Relaxed structures from a DFT study of Ce on Te's site in TeO2 (P41212)

They can include metastable forms and reference structures, such as a clean host or a free molecule. Learned potentials proposed many of the starting structures, and made any amorphous part.

A periodic cell (1 Ce, 32 O and 15 Te atoms, charge -2), relaxed in HSE06 with forces of up to 0.13 eV/Å left:
48
Lattice="-9.6885 0 0 0 -9.6885 0 -4.8443 -4.8443 7.7035" pbc="T T T"
Te -9.526 -4.714 0.028
O -8.156 -6.114 0.506
O -7.954 -1.344 0.494
O -3.136 -5.948 0.574
O -3.004 -1.067 0.555
O -4.185 -8.369 1.373
O -4.182 -3.5 1.383
O -8.958 -3.678 1.472
O -8.996 -8.508 1.569
Te -7.621 -7.29 1.925
Te -2.59 -7.101 1.941
Te -7.325 -2.308 1.931
Te -2.542 -2.271 1.931
O -10.823 -10.387 2.374
O -6.082 -10.362 2.431
O -10.917 -5.55 2.414
O -6.102 -5.474 2.464
O -8.464 -11.431 3.321
O -3.621 -11.358 3.337
O -8.551 -6.552 3.39
O -3.664 -6.541 3.362
Te -9.834 -4.974 3.837
Te -5.006 -4.887 3.807
Te -9.746 -9.847 3.851
Te -4.985 -9.756 3.854
O -11.407 -8.49 4.342
O -11.418 -3.663 4.267
O -6.482 -8.419 4.391
O -6.613 -3.605 4.36
O -10.314 -10.928 5.215
O -5.553 -10.898 5.24
O -10.411 -6.041 5.269
O -5.519 -5.945 5.295
Te -12.13 -12.433 5.758
Te -7.168 -12.163 5.76
Te -11.959 -7.411 5.757
Te -7.12 -7.29 5.817
O -13.309 -4.149 6.142
O -13.235 -8.996 6.343
O -8.473 -4.112 6.266
O -8.319 -8.938 6.379
O -10.799 -7.943 7.129
O -10.925 -12.912 7.161
O -6.149 -12.743 7.18
O -5.918 -7.689 7.216
Te -9.572 -14.341 7.676
Te -9.54 -9.514 7.701
Ce -5.092 -5.086 7.664

A periodic cell (1 Ce, 32 O and 15 Te atoms, charge -2), relaxed in HSE06 with forces of up to 0.18 eV/Å left:
48
Lattice="-9.6885 0 0 0 -9.6885 0 -4.8443 -4.8443 7.7035" pbc="T T T"
Te -9.532 -4.707 0.025
O -8.154 -6.104 0.505
O -7.918 -1.331 0.499
O -2.975 -1.079 0.544
O -3.138 -5.94 0.578
O -4.175 -8.368 1.371
O -4.187 -3.506 1.379
O -8.967 -3.664 1.463
O -8.981 -8.485 1.601
Te -7.605 -7.267 1.931
Te -2.594 -7.091 1.947
Te -7.309 -2.316 1.935
Te -2.559 -2.298 1.922
O -10.831 -10.413 2.378
O -6.07 -10.379 2.435
O -10.911 -5.547 2.423
O -6.1 -5.458 2.463
O -8.463 -11.434 3.315
O -3.635 -11.385 3.323
O -8.529 -6.537 3.404
O -3.673 -6.533 3.369
Te -9.752 -9.864 3.844
Te -9.822 -4.962 3.839
Te -5.029 -4.89 3.831
Te -4.972 -9.751 3.854
O -11.401 -8.493 4.333
O -11.404 -3.65 4.261
O -6.512 -8.445 4.378
O -6.614 -3.599 4.372
O -10.309 -10.925 5.224
O -5.561 -10.889 5.242
O -10.408 -6.036 5.265
O -5.572 -5.958 5.304
Te -12.119 -12.426 5.75
Te -7.17 -12.15 5.765
Te -11.952 -7.411 5.753
Te -7.159 -7.344 5.798
O -13.3 -4.139 6.114
O -13.24 -8.984 6.344
O -8.474 -4.115 6.269
O -8.336 -8.969 6.366
O -10.793 -7.946 7.123
O -10.927 -12.922 7.163
O -6.145 -12.722 7.184
O -5.944 -7.688 7.198
Te -9.569 -14.346 7.68
Te -9.557 -9.529 7.702
Ce -5.045 -5.044 7.687

A periodic cell (1 Ce, 32 O and 15 Te atoms, charge +1, net moment 1 μB), relaxed in HSE06 with forces of up to 0.22 eV/Å left:
48
Lattice="-9.6885 0 0 0 -9.6885 0 -4.8443 -4.8443 7.7035" pbc="T T T"
Te -9.442 -4.728 0.013
O -7.713 -5.818 0.381
O -8.041 -1.349 0.54
O -3.038 -1.173 0.482
O -3.162 -5.966 0.551
O -8.647 -8.28 0.668
O -4.076 -8.466 1.431
O -4.203 -3.544 1.393
O -9.02 -3.669 1.485
Te -7.323 -7.021 1.797
Te -2.676 -2.357 1.902
Te -7.402 -2.331 1.946
Te -2.611 -7.056 1.974
O -10.83 -10.362 2.336
O -6.125 -10.391 2.428
O -11.154 -5.392 2.533
O -6.128 -5.445 2.474
O -8.719 -6.632 2.968
O -3.688 -11.439 3.334
O -8.525 -11.457 3.357
O -3.795 -6.599 3.352
Te -9.78 -9.871 3.81
Te -5.024 -9.87 3.848
Te -9.88 -5.036 3.85
Te -5.024 -4.935 3.895
O -11.442 -8.642 4.35
O -6.614 -3.686 4.344
O -6.596 -8.534 4.367
O -11.477 -3.875 4.732
O -10.289 -10.977 5.227
O -10.236 -6.309 5.166
O -5.547 -10.973 5.266
O -5.52 -5.996 5.358
Te -7.175 -12.244 5.75
Te -11.9 -7.457 5.726
Te -7.204 -7.52 5.799
Te -11.868 -12.169 5.902
O -8.512 -4.171 6.215
O -8.394 -9.051 6.303
O -13.311 -8.919 6.269
O -13.124 -13.495 7.032
O -6.192 -12.881 7.157
O -10.811 -8.004 7.151
O -6.024 -7.898 7.22
O -10.665 -12.56 7.321
Te -9.573 -14.284 7.685
Te -9.56 -9.559 7.702
Ce -5.231 -5.238 7.685

A periodic cell (1 Ce, 32 O and 15 Te atoms, charge +4), relaxed in HSE06 with forces of up to 0.12 eV/Å left:
48
Lattice="-9.6885 0 0 0 -9.6885 0 -4.8443 -4.8443 7.7035" pbc="T T T"
Te -9.459 -4.769 0.017
Ce -0.193 -0.202 0.231
O -2.522 -1.156 0.44
O -8.137 -1.301 0.543
O -3.135 -5.951 0.555
O -8.033 -6.202 0.83
O -4.065 -3.412 1.314
O -4.123 -8.446 1.378
O -9.005 -3.619 1.434
O -8.614 -8.577 1.935
Te -7.344 -2.404 1.872
Te -2.484 -2.361 1.879
Te -2.603 -7.063 1.96
O -6.06 -10.432 2.147
O -10.577 -10.387 2.398
Te -7.679 -7.062 2.431
O -11.105 -5.457 2.503
O -6.13 -5.915 2.578
O -3.542 -11.192 3.188
O -3.697 -6.705 3.439
O -8.229 -11.551 3.481
Te -4.94 -9.854 3.51
O -8.748 -6.364 3.734
Te -9.701 -9.772 3.934
O -6.837 -8.123 3.986
Te -5 -5.121 3.952
Te -10.134 -4.814 3.966
O -6.564 -3.781 4.191
O -11.277 -8.576 4.333
O -11.823 -3.64 4.484
O -5.642 -10.89 4.917
O -10.329 -11.064 5.234
Te -7.143 -12.156 5.381
O -10.665 -5.918 5.378
O -5.493 -6.064 5.495
Te -11.911 -12.043 5.832
Te -11.94 -7.523 5.779
Te -7.175 -7.395 5.819
O -8.319 -9.064 6.236
O -8.389 -4.042 6.213
O -4.471 -13.366 6.288
O -13.023 -9.251 6.413
O -5.664 -12.816 6.826
O -5.875 -8.092 6.992
O -10.707 -7.914 7.123
O -10.947 -12.947 7.181
Te -9.531 -14.277 7.574
Te -9.452 -9.497 7.688

A periodic cell (1 Ce, 32 O and 15 Te atoms, charge +4), relaxed in DD-RSH-CAM with forces of up to 0.21 eV/Å left:
48
Lattice="-9.6885 0 0 0 -9.6885 0 -4.8443 -4.8443 7.7035" pbc="T T T"
O -2.8 -1.164 0.469
O -7.982 -5.952 0.566
O -3.126 -6.018 0.612
O -8.192 -1.07 0.724
O -1.211 -7.912 0.963
O -4.19 -3.487 1.193
O -8.827 -3.53 1.386
O -3.835 -8.469 1.541
O -9.675 -8.27 1.514
Te -7.277 -2.241 1.801
Te -2.628 -2.396 1.881
Te -7.478 -6.962 2.033
Te -2.641 -7.031 2.021
O -10.746 -10.584 2.284
O -6.099 -10.276 2.325
O -10.988 -5.745 2.504
O -6.061 -5.718 2.487
O -3.73 -11.393 3.183
O -8.199 -11.516 3.442
O -8.541 -6.406 3.42
O -3.688 -6.588 3.467
Te -4.981 -9.841 3.724
Te -9.959 -9.728 3.741
O -11.481 -8.368 3.943
Te -9.976 -5.016 3.914
Te -5.065 -4.948 3.889
O -6.655 -3.719 4.161
O -6.443 -8.445 4.352
O -11.64 -3.924 4.469
O -5.712 -11.04 5.007
Te -7.374 -12.008 5.14
O -10.413 -10.805 5.116
O -10.349 -6.168 5.293
O -5.559 -5.879 5.402
Te -11.927 -7.469 5.63
Te -7.105 -7.519 5.803
Te -12.106 -12.526 5.914
O -13.168 -9.019 6.217
O -8.135 -9.141 6.319
O -8.067 -4.071 6.44
O -13.539 -13.676 6.487
O -10.704 -8.138 6.833
O -10.747 -13.002 7.12
O -5.796 -7.739 7.153
Te -9.47 -9.563 7.564
Te -9.271 -14.32 7.686
Te -14.237 -9.446 7.678
Ce -5.153 -5.123 7.683

A periodic cell (1 Ce, 32 O and 15 Te atoms, charge +3, net moment 1 μB), relaxed in DD-RSH-CAM with forces of up to 0.18 eV/Å left:
48
Lattice="-9.6885 0 0 0 -9.6885 0 -4.8443 -4.8443 7.7035" pbc="T T T"
Te -9.41 -4.714 0.026
O -7.803 -5.861 0.481
O -2.946 -1.153 0.509
O -8.758 -8.433 0.593
O -3.168 -5.908 0.593
O -8.284 -1.291 0.639
O -4.098 -8.397 1.375
O -4.211 -3.497 1.358
O -9.019 -3.659 1.488
Te -7.265 -6.899 1.935
Te -2.709 -2.39 1.903
Te -2.658 -7.007 1.994
Te -7.485 -2.299 1.959
O -10.721 -10.304 2.272
O -6.203 -10.409 2.465
O -6.146 -5.454 2.54
O -11.139 -5.437 2.547
O -8.683 -6.603 3.054
O -3.683 -11.405 3.295
O -3.846 -6.534 3.347
O -8.546 -11.469 3.395
Te -5.072 -9.918 3.85
Te -9.744 -9.843 3.77
Te -9.888 -5.046 3.85
Te -4.997 -4.901 3.929
O -6.625 -3.706 4.303
O -11.378 -8.694 4.353
O -6.559 -8.53 4.406
O -11.448 -3.843 4.649
O -5.563 -11.051 5.233
O -10.295 -10.996 5.157
O -10.28 -6.299 5.152
O -5.457 -5.878 5.427
Te -7.143 -12.331 5.738
Te -11.851 -7.505 5.704
Te -11.742 -12.11 5.764
Te -7.233 -7.555 5.795
O -8.505 -4.175 6.21
O -8.342 -9.055 6.341
O -13.242 -8.944 6.324
O -13.28 -13.597 7.116
O -6.136 -13.131 7.058
O -10.754 -8.014 7.107
O -10.705 -12.648 7.219
O -5.997 -7.792 7.19
Te -9.558 -14.255 7.674
Te -9.534 -9.534 7.702
Ce -5.355 -5.356 7.702

A periodic cell (1 Ce, 32 O and 15 Te atoms, charge +2), relaxed in DD-RSH-CAM with forces of up to 0.22 eV/Å left:
48
Lattice="-9.6885 0 0 0 -9.6885 0 -4.8443 -4.8443 7.7035" pbc="T T T"
Te -9.39 -4.717 0.032
O -7.759 -5.839 0.447
O -2.973 -1.127 0.469
O -3.171 -5.918 0.591
O -8.189 -1.331 0.605
O -8.708 -8.336 0.657
O -4.186 -3.49 1.348
O -4.088 -8.405 1.383
O -8.988 -3.675 1.497
Te -7.346 -6.992 1.861
Te -2.685 -2.336 1.859
Te -2.658 -7.013 1.993
Te -7.456 -2.319 1.965
O -10.705 -10.276 2.236
O -6.201 -10.398 2.478
O -6.191 -5.524 2.581
O -11.175 -5.416 2.555
O -8.762 -6.634 2.972
O -3.675 -11.379 3.259
O -8.548 -11.479 3.374
O -3.836 -6.559 3.355
Te -9.773 -9.876 3.788
Te -5.057 -9.903 3.85
Te -9.904 -5.062 3.849
Te -5.03 -4.93 3.909
O -11.403 -8.685 4.345
O -6.635 -3.706 4.324
O -6.535 -8.522 4.441
O -11.477 -3.921 4.729
O -10.365 -11.039 5.117
O -10.26 -6.334 5.142
O -5.552 -11.048 5.221
O -5.429 -5.861 5.463
Te -7.164 -12.302 5.732
Te -11.857 -7.504 5.705
Te -11.834 -12.189 5.836
Te -7.18 -7.531 5.839
O -8.522 -4.144 6.199
O -13.251 -8.934 6.315
O -8.336 -9.029 6.35
O -13.185 -13.546 7.049
O -6.179 -13.036 7.094
O -10.764 -8.016 7.108
O -5.972 -7.818 7.229
O -10.684 -12.603 7.252
Te -9.56 -14.234 7.667
Te -9.528 -9.527 7.702
Ce -5.165 -5.165 7.701

A periodic cell (1 Ce, 32 O and 15 Te atoms), relaxed in DD-RSH-CAM with forces of up to 0.17 eV/Å left:
48
Lattice="-9.6885 0 0 0 -9.6885 0 -4.8443 -4.8443 7.7035" pbc="T T T"
Te -9.469 -4.684 0.028
Te -4.638 -4.638 0
Ce -0.014 -0.015 0
O -2.957 -1.056 0.498
O -8.053 -6.022 0.565
O -3.14 -5.926 0.602
O -8.006 -1.278 0.566
O -4.135 -3.45 1.336
O -8.955 -8.41 1.444
O -4.17 -8.362 1.358
O -8.943 -3.616 1.442
Te -7.556 -7.179 1.948
Te -2.571 -2.238 1.879
Te -2.63 -7.066 1.969
Te -7.396 -2.314 1.957
O -10.792 -10.372 2.308
O -6.152 -10.377 2.488
O -10.956 -5.566 2.457
O -6.122 -5.506 2.527
O -8.51 -11.459 3.33
O -3.652 -11.339 3.255
O -8.564 -6.58 3.377
O -3.716 -6.546 3.369
Te -9.788 -9.885 3.823
Te -5.015 -9.859 3.852
Te -9.867 -5.023 3.852
Te -5.041 -4.944 3.881
O -11.391 -8.558 4.334
O -11.424 -3.718 4.327
O -6.495 -8.495 4.449
O -6.615 -3.664 4.374
O -10.351 -10.965 5.177
O -5.533 -10.996 5.217
O -10.411 -6.11 5.247
O -5.529 -5.947 5.396
Te -7.159 -12.24 5.747
Te -11.911 -7.473 5.736
Te -12.024 -12.399 5.756
Te -7.082 -7.415 5.826
O -13.206 -9.013 6.346
O -13.254 -4.111 6.26
O -8.46 -4.098 6.263
O -8.293 -8.979 6.369
O -10.865 -12.897 7.139
O -6.122 -12.851 7.138
O -10.769 -7.983 7.101
O -5.899 -7.799 7.207
Te -9.529 -14.313 7.676

A periodic cell (1 Ce, 32 O and 15 Te atoms, charge -1, net moment 1 μB), relaxed in DD-RSH-CAM with forces of up to 0.12 eV/Å left:
48
Lattice="-9.6885 0 0 0 -9.6885 0 -4.8443 -4.8443 7.7035" pbc="T T T"
Te -9.46 -4.689 0.035
Te -4.64 -4.641 0.006
Ce -0.164 -0.172 0.005
O -7.887 -1.304 0.539
O -2.926 -1.057 0.541
O -8.104 -6.039 0.565
O -3.132 -5.904 0.622
O -4.141 -3.437 1.331
O -4.16 -8.351 1.359
O -8.935 -3.607 1.435
O -9.009 -8.411 1.573
Te -7.632 -7.237 1.944
Te -2.569 -2.247 1.921
Te -2.602 -7.064 1.963
Te -7.359 -2.307 1.954
O -10.842 -10.416 2.411
O -6.122 -10.361 2.492
O -10.915 -5.565 2.456
O -6.077 -5.444 2.47
O -8.497 -11.44 3.309
O -3.68 -11.359 3.279
O -8.52 -6.529 3.416
O -3.676 -6.537 3.364
Te -9.765 -9.88 3.856
Te -4.998 -9.836 3.858
Te -9.846 -4.996 3.858
Te -5.034 -4.919 3.853
O -11.381 -8.521 4.35
O -11.383 -3.674 4.301
O -6.519 -8.516 4.44
O -6.592 -3.648 4.407
O -5.519 -10.958 5.227
O -10.293 -10.925 5.236
O -10.412 -6.068 5.259
O -5.57 -5.998 5.294
Te -12.082 -12.465 5.772
Te -7.147 -12.203 5.766
Te -11.907 -7.445 5.752
Te -7.089 -7.401 5.798
O -13.264 -4.147 6.15
O -8.446 -4.09 6.287
O -13.195 -9.002 6.359
O -8.273 -8.977 6.392
O -10.88 -12.937 7.147
O -10.746 -7.975 7.092
O -6.133 -12.728 7.176
O -5.891 -7.744 7.178
Te -9.538 -14.302 7.681

A periodic cell (1 Ce, 32 O and 15 Te atoms, charge -2), relaxed in DD-RSH-CAM with forces of up to 0.17 eV/Å left:
48
Lattice="-9.6885 0 0 0 -9.6885 0 -4.8443 -4.8443 7.7035" pbc="T T T"
Te -4.663 -9.531 0.016
Te -4.581 -4.613 0.02
Te -9.563 -4.582 0.086
O -8.408 -6.018 0.549
O -8.007 -1.323 0.571
O -3.138 -5.959 0.654
O -3.065 -0.934 0.711
O -4.27 -8.326 1.386
O -4.166 -3.468 1.409
O -9.018 -8.503 1.451
O -9.037 -3.638 1.592
Te -7.656 -7.287 1.885
Te -7.369 -2.371 1.942
Te -2.658 -7.105 2.017
Te -2.566 -2.185 2.013
O -5.894 -10.756 2.316
O -10.715 -10.411 2.292
O -10.968 -5.607 2.473
O -6.085 -5.511 2.585
O -8.385 -11.375 3.346
O -8.619 -6.61 3.316
O -3.49 -11.281 3.441
O -7.045 -8.723 3.373
O -3.702 -6.524 3.415
Te -9.733 -9.87 3.799
Te -5.444 -9.627 3.752
Te -9.827 -5.07 3.837
Te -4.999 -4.838 3.855
O -11.43 -8.541 4.345
O -11.395 -3.735 4.316
O -6.609 -3.612 4.354
O -10.301 -10.961 5.134
O -5.901 -10.797 5.141
O -10.402 -6.126 5.236
O -5.399 -5.808 5.405
Te -12.006 -12.415 5.744
Te -11.906 -7.45 5.749
Te -7.215 -12.248 5.766
Te -6.826 -7.439 5.853
O -8.388 -4.204 6.332
O -13.193 -4.124 6.296
O -8.141 -8.974 6.492
O -13.236 -8.884 6.465
O -10.782 -12.887 7.059
O -6.058 -12.829 7.069
O -10.722 -7.983 7.075
O -5.822 -7.299 7.488
Ce -4.905 -4.987 7.628

A periodic cell (1 Ce, 32 O and 15 Te atoms, charge -3, net moment 1 μB), relaxed in DD-RSH-CAM with forces of up to 0.24 eV/Å left:
48
Lattice="-9.6885 0 0 0 -9.6885 0 -4.8443 -4.8443 7.7035" pbc="T T T"
Te -9.488 -4.69 0.079
O -7.933 -1.362 0.516
O -2.897 -1.019 0.487
O -8.17 -6.086 0.613
O -3.112 -5.841 0.629
O -4.153 -8.244 1.182
O -4.101 -3.37 1.267
O -9.047 -3.679 1.529
O -8.975 -8.481 1.574
Te -2.628 -7.062 1.927
Te -2.611 -2.28 1.851
Te -7.65 -7.27 1.987
Te -7.305 -2.284 1.963
O -10.811 -10.322 2.335
O -10.923 -5.584 2.442
O -6.147 -10.487 2.501
O -6.237 -5.557 2.659
O -3.63 -11.309 3.247
O -8.51 -11.449 3.297
O -3.708 -6.545 3.327
O -8.629 -6.621 3.431
Te -9.779 -9.911 3.817
Te -9.861 -4.998 3.844
Te -4.931 -9.718 3.855
Te -5.078 -4.907 3.878
O -11.457 -3.756 4.261
O -11.398 -8.528 4.378
O -6.454 -8.424 4.429
O -6.602 -3.611 4.399
O -10.429 -11.054 5.057
O -5.671 -10.922 5.197
O -10.447 -6.051 5.258
O -5.488 -5.924 5.366
Te -12.127 -12.469 5.704
Te -7.148 -12.12 5.741
Te -11.92 -7.449 5.777
Te -7.138 -7.426 5.847
O -13.319 -4.127 6.115
O -8.517 -4.164 6.187
O -8.2 -8.915 6.414
O -13.091 -8.978 6.535
O -10.934 -12.974 7.078
O -10.691 -7.92 7.071
O -6.198 -12.738 7.173
O -5.872 -7.692 7.204
Te -9.55 -14.314 7.619
Te -9.6 -9.571 7.703
Ce -5.067 -5.053 7.695

A periodic cell (1 Ce, 32 O and 15 Te atoms, charge -4), relaxed in DD-RSH-CAM with forces of up to 0.19 eV/Å left:
48
Lattice="-9.6885 0 0 0 -9.6885 0 -4.8443 -4.8443 7.7035" pbc="T T T"
Ce -0.259 -0.216 0.027
Te -9.443 -4.805 0.133
Te -4.591 -4.543 0.117
O -8.403 -1.593 0.387
O -8.279 -6.313 0.62
O -2.589 -0.932 0.643
O -4.315 -7.823 0.704
O -3.127 -5.646 0.782
O -4.117 -3.225 1.356
O -8.965 -8.644 1.554
O -9.047 -3.876 1.635
O -6.368 -10.225 1.671
Te -7.217 -2.118 1.758
Te -2.869 -7.239 1.9
Te -2.369 -2.229 1.943
Te -7.667 -7.382 2.055
O -10.597 -10.515 2.451
O -6.244 -5.404 2.527
O -11.063 -5.749 2.594
O -8.25 -11.434 3.291
O -3.399 -11.22 3.322
O -3.987 -6.62 3.27
O -8.67 -6.635 3.422
Te -4.186 -9.324 3.562
Te -5.088 -4.904 3.832
Te -9.524 -10.037 3.948
Te -9.957 -5.049 3.856
O -11.649 -3.73 4.278
O -6.652 -8.288 4.402
O -6.422 -3.489 4.351
O -10.959 -8.647 4.6
O -10.177 -11.168 5.194
O -10.558 -6.013 5.322
O -5.659 -5.846 5.361
Te -12.276 -12.471 5.732
Te -6.789 -12.033 5.775
O -5.178 -11.204 5.759
Te -11.932 -7.643 5.781
Te -7.181 -7.306 5.813
O -8.654 -4.082 5.978
O -13.533 -4.083 6.195
O -8.31 -8.937 6.417
O -12.851 -9.142 6.78
O -11.177 -13.216 7.069
O -5.912 -7.666 7.132
O -10.719 -7.755 7.189
O -6.358 -13.087 7.254
Te -9.593 -14.231 7.453

A periodic cell (1 Ce, 32 O and 15 Te atoms, charge +1, net moment 1 μB), relaxed in DD-RSH-CAM with forces of up to 0.37 eV/Å left:
48
Lattice="-9.6885 0 0 0 -9.6885 0 -4.8443 -4.8443 7.7035" pbc="T T T"
Te -9.413 -4.704 0.012
Ce -0.376 -0.372 -0.001
O -7.729 -5.798 0.414
O -3.034 -1.152 0.504
O -8.631 -8.253 0.646
O -3.177 -5.937 0.583
O -8.042 -1.327 0.565
O -4.064 -8.436 1.406
O -4.196 -3.519 1.358
O -9.012 -3.642 1.46
Te -7.352 -7.002 1.798
Te -7.423 -2.317 1.948
Te -2.694 -2.337 1.898
Te -2.646 -7.028 1.981
O -10.823 -10.383 2.336
O -6.154 -10.411 2.459
O -6.169 -5.464 2.517
O -11.181 -5.406 2.567
O -8.748 -6.606 2.933
O -8.54 -11.457 3.335
O -3.716 -11.42 3.296
O -3.828 -6.58 3.333
Te -9.792 -9.901 3.802
Te -5.046 -9.892 3.847
Te -9.901 -5.058 3.849
Te -5.057 -4.951 3.901
O -11.423 -8.675 4.369
O -6.577 -8.562 4.401
O -6.613 -3.7 4.367
O -11.45 -3.904 4.764
O -10.249 -6.337 5.132
O -10.307 -11.016 5.184
O -5.565 -11.002 5.233
O -5.54 -5.984 5.367
Te -7.161 -12.264 5.748
Te -11.873 -7.491 5.719
Te -7.181 -7.543 5.8
Te -11.848 -12.198 5.9
O -8.484 -4.165 6.239
O -8.368 -9.044 6.338
O -13.28 -8.907 6.294
O -13.094 -13.48 7.048
O -6.17 -12.881 7.133
O -10.783 -8.019 7.118
O -5.998 -7.891 7.195
O -10.644 -12.575 7.285
Te -9.548 -14.254 7.685
Te -9.542 -9.542 7.702

A periodic cell (1 Ce, 32 O and 15 Te atoms, charge +4), relaxed in DD-RSH-CAM with forces of up to 0.13 eV/Å left:
48
Lattice="-9.6885 0 0 0 -9.6885 0 -4.8443 -4.8443 7.7035" pbc="T T T"
Te -9.397 -4.815 0.006
Te -4.605 -4.535 0.016
Ce -9.818 -9.782 0.347
O -2.172 -1.233 0.412
O -3.223 -5.907 0.6
O -8.146 -1.31 0.562
O -8.049 -6.184 0.903
O -3.923 -3.263 1.212
O -4.146 -8.44 1.344
O -9.075 -3.606 1.382
O -8.622 -8.547 1.914
Te -7.403 -2.424 1.867
Te -2.348 -2.346 1.897
Te -2.677 -7.024 1.96
O -6.054 -10.528 2.123
O -10.56 -10.376 2.472
Te -7.725 -7.047 2.489
O -11.201 -5.449 2.534
O -6.205 -5.923 2.652
O -3.452 -11.077 3.075
O -3.769 -6.719 3.418
O -8.233 -11.569 3.458
Te -4.952 -9.945 3.467
O -8.883 -6.383 3.702
Te -10.183 -4.83 3.946
Te -9.693 -9.791 4.001
O -6.93 -8.089 3.968
Te -5.054 -5.152 3.983
O -6.616 -3.877 4.263
O -11.209 -8.572 4.407
O -11.824 -3.583 4.475
O -5.545 -11.083 4.808
O -10.351 -11.061 5.256
Te -7.093 -12.203 5.409
O -10.748 -5.868 5.365
O -5.508 -6.107 5.494
Te -11.926 -12.024 5.813
Te -11.919 -7.52 5.802
Te -7.127 -7.418 5.831
O -8.372 -9.046 6.244
O -4.494 -13.378 6.28
O -8.402 -3.972 6.254
O -12.89 -9.26 6.521
O -5.831 -8.324 6.748
O -5.693 -12.83 6.803
O -10.659 -7.811 7.114
O -10.989 -12.934 7.162
Te -9.585 -14.205 7.548

A periodic cell (32 O and 16 Te atoms), relaxed in DD-RSH-CAM with forces of up to 0.19 eV/Å left:
48
Lattice="-9.6885 0 0 0 -9.6885 0 -4.8443 -4.8443 7.7035" pbc="T T T"
Te -9.504 -4.666 0.005
Te -4.664 -4.666 0
O -7.977 -5.976 0.539
O -3.125 -1.131 0.532
O -3.139 -5.977 0.557
O -7.985 -1.133 0.557
O -8.993 -8.386 1.375
O -4.138 -8.401 1.38
O -8.979 -3.556 1.39
O -4.152 -3.544 1.379
Te -7.46 -7.096 1.917
Te -2.611 -7.094 1.931
Te -7.447 -2.242 1.938
Te -2.616 -2.247 1.919
O -10.982 -10.396 2.469
O -6.155 -10.371 2.474
O -6.148 -5.553 2.462
O -10.997 -5.536 2.475
O -8.559 -11.427 3.329
O -3.729 -11.413 3.291
O -8.573 -6.579 3.301
O -3.731 -6.586 3.314
Te -9.874 -5.027 3.849
Te -5.038 -5.038 3.841
Te -9.885 -9.878 3.858
Te -5.032 -9.874 3.851
O -11.43 -8.567 4.385
O -6.567 -8.569 4.409
O -11.421 -3.722 4.396
O -6.583 -3.705 4.369
O -10.4 -10.984 5.239
O -5.527 -10.993 5.232
O -10.382 -6.146 5.227
O -5.556 -6.131 5.233
Te -11.94 -12.301 5.785
Te -7.085 -12.292 5.769
Te -11.937 -7.452 5.773
Te -7.091 -7.459 5.785
O -13.239 -8.982 6.325
O -8.38 -9.001 6.324
O -13.223 -4.154 6.327
O -8.393 -4.138 6.314
O -5.969 -12.83 7.143
O -10.811 -7.981 7.141
O -10.813 -12.817 7.157
O -5.969 -7.964 7.168
Te -14.351 -14.355 7.701
Te -9.507 -14.35 7.695

A periodic cell (1 Ce, 32 O and 15 Te atoms, charge -3, net moment 1 μB), relaxed in HSE06 with forces of up to 0.15 eV/Å left:
48
Lattice="-9.6885 0 0 0 -9.6885 0 -4.8443 -4.8443 7.7035" pbc="T T T"
Te -4.791 -4.758 0.002
Te -9.511 -4.716 0.086
O -7.927 -1.367 0.49
O -2.924 -1.044 0.474
O -8.144 -6.119 0.586
O -3.119 -5.87 0.608
O -4.183 -8.28 1.22
O -4.142 -3.412 1.317
O -9.035 -3.688 1.544
O -8.946 -8.515 1.607
Te -2.618 -7.091 1.93
Te -2.602 -2.304 1.857
Te -7.591 -7.281 2.001
Te -7.275 -2.296 1.954
O -10.816 -10.342 2.332
O -10.904 -5.588 2.42
O -6.103 -10.453 2.457
O -6.215 -5.53 2.615
O -8.474 -11.449 3.319
O -3.619 -11.327 3.292
O -3.698 -6.564 3.357
O -8.591 -6.622 3.462
Te -9.765 -9.885 3.814
Te -9.838 -4.972 3.842
Te -4.896 -9.697 3.852
Te -5.057 -4.898 3.88
O -11.468 -3.707 4.229
O -11.416 -8.513 4.345
O -6.474 -8.415 4.384
O -6.608 -3.587 4.379
O -10.395 -11.023 5.099
O -5.622 -10.898 5.234
O -10.455 -6.021 5.278
O -5.508 -5.933 5.37
Te -12.141 -12.405 5.696
Te -7.154 -12.09 5.746
Te -11.95 -7.436 5.772
Te -7.163 -7.42 5.843
O -13.352 -4.092 6.092
O -8.533 -4.154 6.168
O -8.239 -8.955 6.37
O -13.119 -9.008 6.499
O -10.966 -12.943 7.107
O -10.714 -7.918 7.088
O -6.204 -12.732 7.197
O -5.896 -7.721 7.224
Te -9.581 -14.335 7.61
Ce -5.049 -5.037 7.696
